orthorhombic Ti2N2O(110) slab (Cmc21), 5.2 Å thick film by PBE → calculated E_g^dir 2.237 eV
cubic LaIn3(111) slab (Pm-3m), 11.1 Å thick film by PBE+D3(BJ) (remark: doubtful: it includes the strain energy of another functional's geometry) → surface energy 0.96 J m-2
keatite (SiO2) (P43212), (001) surface, 4.6 Å thick film by PW91 → calculated bandgap energy 1.83 eV [measured: bulk SiO2 (α-quartz, P3121): band gap 8.9 eV]
Td-WTe2, free-standing 2D crystal, 2 ML by PW91 (remark: doubtful: the result may have an error that comes from the set-up or the analysis) → work function 4.44 eV [measured: WTe2 (Pmn21): work function 4.9 eV ((001) face, laser ARPES)]
tetragonal Bi2O2Te (I4/mmm), P_O, 5.56% P doping by PBEsol → lattice parameter a 4.001 angstrom, c-axis lattice parameter 12.80 angstrom, ⟨d⟩ from the doped site to its 4 NNs 2.589 angstrom, lattice volume change on a per-atom basis 3.085 %
monoclinic In3GaP2As2 (Pm), neutral V_As (next to 1 Ga and 3 In), relative to the pure elements, supercell of 32 atoms by MACE-MPA-0 (machine-learned potential) → formation enthalpy 1.56 eV
monoclinic In6Se3Te2S (Cm), free-standing 2D crystal, layer number N = 1 by revPBE+D3(BJ) (remark: doubtful: it includes the strain energy of another functional's geometry) → formation enthalpy -0.31 eV atom⁻¹
tetragonal Ti4CN3(110) slab (P4/mmm), 4.3 Å thick film by PET-OMat-S (machine-learned potential) → surface energy 1.35 J m-2
trigonal TiNb2Mo2N5 (P3m1), neutral Ti_Mo (site 1 of 2), supercell of 40 atoms by r2SCAN → DOS within ~0.4 eV of E_F 0.294 states/eV per atom
karrooite (MgTi2O5) (Cmcm), (001) surface, 10.1 Å thick film by PBE → electron affinity χ 3.93 eV
cubic Al4AsP3 (P-43m) by r2SCAN → CBM effective mass 0.30 m0
ZrOs2 (P63/mmc) by r2SCAN → lattice parameter a 5.199 angstrom, c-axis lattice parameter 8.583 angstrom, D_calc 15.59 g/cc, nearest-neighbor distance averaged over all atoms 2.708 angstrom, smallest interatomic separation 2.508 angstrom [measured: a = 5.18 Å (MgZn2 type (C14))]
LaRu2As2 (I4/mmm) by PBEsol → DOS within ~0.4 eV of E_F 0.529 states/eV per atom
tetragonal BaNiS2 (P4/nmm), Al_Ni, 25% Al doping by PBE (remark: doubtful) → M_tot per cell 2.392 μB, maximum atom-resolved spin moment 0.719 μB
monoclinic Sc3YAl2N6 (Cm), C_N (site 6 of 6), 16.7% C doping by rSCAN → M_tot per cell 1 μB, maximum atom-resolved spin moment 0.436 μB
monoclinic GaAuS3 (Cc) by PET-MAD-S 1.6 (machine-learned potential) → atomic volume 21.7 Å³/atom